First-principles data

* kesterite Cu₂ZnGeS₄: r²SCANh computed VBM–CBM gap 1.82 eV [measured: band gap = 2.07 eV (300 K, optical transmission)]
* fcc Pt: BLYP shear modulus (isotropic average) 30.2 GPa, Young's modulus (isotropic average) 86.3 GPa, effective isotropic Poisson ratio 0.428, elastic stiffness constant C11 237 GPa, elastic stiffness constant C12 180 GPa, elastic stiffness constant C13 180 GPa [measured: shear modulus = 61 GPa (fcc), Young's modulus = 172 GPa (in tension), Poisson's ratio = 0.377 (293 K), C11 = 347 GPa (cubic, single crystal, 298 K), C12 = 250.7 GPa (fcc, 298 K)]
* KBO2 (space group R-3c): r²SCAN+rVV10 formation enthalpy -2.50 eV/atom [measured: formation enthalpy = -981.6 kJ/mol (298.15 K)]
* CsYCdSe₃ (space group Cmcm): BLYP formation enthalpy -1.43 eV/atom
* hexagonal La2O2S (space group P-3m1): B3LYP formation enthalpy -3.49 eV/atom [measured: formation enthalpy = -1724 kJ/mol (powder, average of compiled experimental values)]
* MoSi2-type Hf2Cu (space group I4/mmm): PBE+D3 a 3.145 angstrom, c-axis length 11.053 angstrom [measured: a = 3.164, c = 11.153 Å (C11b)]
* Cs₂TeI₆ (space group Fm-3m), on the r2SCAN+rVV10 structure: HSE06 with spin-orbit coupling computed min. direct gap 1.84 eV
* akimotoite (MgSiO3) (space group R-3): revPBE a 4.810 angstrom, c-axis length 13.835 angstrom [measured: a = 4.735, c = 13.576 Å (akimotoite (ilmenite type), 298 K, after decompression from high-pressure run)]
* Cs₂AgBiCl₆ double perovskite: BLYP shear modulus (isotropic average) 5.71 GPa, Young's modulus (isotropic average) 15.6 GPa, effective isotropic Poisson ratio 0.364, elastic stiffness constant C11 24.9 GPa, elastic stiffness constant C12 16.2 GPa, elastic stiffness constant C13 16.2 GPa [measured: C11 = 42.8 GPa (single crystal, 293 K, Brillouin light scattering), C12 = 21.2 GPa (single crystal, 293 K, Brillouin light scattering)]
* theta-CuAl₂: vdW-DF3-opt2 shear modulus (isotropic average) 39.6 GPa, Young's modulus (isotropic average) 105 GPa, effective isotropic Poisson ratio 0.326, elastic stiffness constant C11 178 GPa, elastic stiffness constant C12 64.2 GPa, elastic stiffness constant C13 57.0 GPa [measured: shear modulus = 41.4 GPa (4.2 K, ultrasonic pulse-echo), Young's modulus = 103 GPa, Poisson's ratio = 0.34]
* chalcopyrite ZnSnAs2 (space group I-42d): BEEF-vdW elastic stiffness constant C33 77.2 GPa, elastic stiffness constant C44 38.5 GPa, elastic stiffness constant C66 38.5 GPa
* Ba₂ZnWO₆ (space group Fm-3m): r²SCAN0 a 8.084 angstrom [measured: a = 8.118 Å (diffraction)]
* EuB₆ (space group Pm-3m): r²SCAN+D4 a 4.140 angstrom [measured: a = 4.184 Å (CaB6 type, single crystal, X-ray diffraction)]
* HoRh₂ (space group Fd-3m): r²SCAN0 a 7.408 angstrom [measured: a = 7.426 Å (C15 Cu2Mg type)]
* cubic perovskite BaIrO₃: rVV10 net spin moment 0.00 μB per atom [measured: BaIrO3 (9R, C2/m): saturation moment per atom = 0.006 μB (single crystal, weak ferromagnetism, approximate, below Tc)]
* wurtzite ZnO: MS2 longitudinal sound velocity 6.02 km/s, shear-wave speed 2.70 km/s, Debye temperature (Θ_D) 397 K [measured: longitudinal speed of sound = 6.4 km/s (300 K), transverse speed of sound = 2.72 km/s, Debye temperature = 419.1 K (wurtzite, 298 K, from elastic constants, Hill average of single-crystal elastic constants, ultrasonic pulse)]